First-principles data

TbVO4 (I41/amd) was studied in MS2, where its volume equals 13.3 Å³/atom. As measured, it has a volume of 13.58 Å³/atom (diffraction).
Within vdW-DF2, hexagonal Laves phase YOs2 is found to have a volume of 19.4 Å³/atom.
Within r²SCAN0, rock-salt YS (Fm-3m) is found to have an energy of formation of -2.27 eV/atom.
Within r²SCAN with independent particles and HSE06's gap, spinel zinc gallate (No. 227) (at the r2SCAN geometry) is found to have an electronic permittivity of 3.53. Experimentally, it has an electronic permittivity of 3.78 (single crystal, infrared ellipsometry).
AlB2-type magnesium diboride (No. 191) was studied in AM05, where its longitudinal speed of sound equals 10.9 km/s, its transverse speed of sound equals 6.80 km/s and its Debye temperature equals 1029 K. As measured, it has a Debye temperature of 965 K (polycrystal, calorimetric).
Within PBE0, PbCu2O2 (C2/c) is found to have a computed least direct gap of 2.61 eV. Experiment gives it a band gap of 1.7 eV (powder, optical measurement).
Ge (germanium) was studied in r²SCAN+D4, where its isotropic shear modulus equals 55.9 GPa, its isotropic Young's modulus equals 134 GPa, its isotropic Poisson's ratio equals 0.196, its elastic constant C11 equals 129 GPa, its elastic constant C12 equals 45.8 GPa and its elastic constant C13 equals 45.8 GPa. In the lab, it shows a shear modulus of 52 GPa (300 K), a Young's modulus of 132 GPa, a Poisson's ratio of 0.278 (diamond cubic, 125 to 375 K), a C11 of 128.5 GPa (cubic, 298 K) and a C12 of 48 GPa (single crystal, 300 K).
Within revPBE+D3, FeAl2O4 (iron aluminate) (No. 227) (remark: D3 may have made this false; in its own antiferromagnetic order) is found to have a net moment of 0.00 μB/atom.
NdFeO3 (neodymium orthoferrite) (No. 62) was studied in r²SCAN+D4 (remark: in its own antiferromagnetic order; 4f moments left out), where its net moment equals 0.00 μB/atom.
Within DFT-HSE06, xenotime yttrium phosphate (No. 141) is found to have a computed band gap of 7.84 eV. Experimentally, it has an optical gap of 8.55 eV (powder, 7 K, exciton peak in VUV luminescence excitation spectrum).
kagome Fe3Sn2 was studied in DFT-PBEsol, where its spin moment of Fe equals 2.07 μB. As measured, it has an ordered moment of 2.02 μB (rhombohedral, for Fe, 4.2 K).
zinc aluminate spinel (No. 227) (at the r2SCAN geometry) was studied in r²SCAN with independent particles and HSE06's gap, where its electronic permittivity equals 3.02.
Within BEEF-vdW, cubic ceria (remark: without LO-TO splitting) is found to have a top optical phonon of 406 cm-1. As measured, it has a highest zone-centre phonon of 465 cm⁻¹ (fluorite).
Within r²SCAN+D4, CeRu2Si2 (No. 139) is found to have a volume of 17.0 Å³/atom. As measured, it has a volume of 17.15 Å³/atom (diffraction).
Pr2Te4O11 (C2/c) was studied in LAK, where its energy of formation equals -2.02 eV/atom.
TlSe-type thallium monosulfide was studied in PBE0, where its computed band gap equals 2.17 eV. When it is measured, the band gap is 0.9 eV.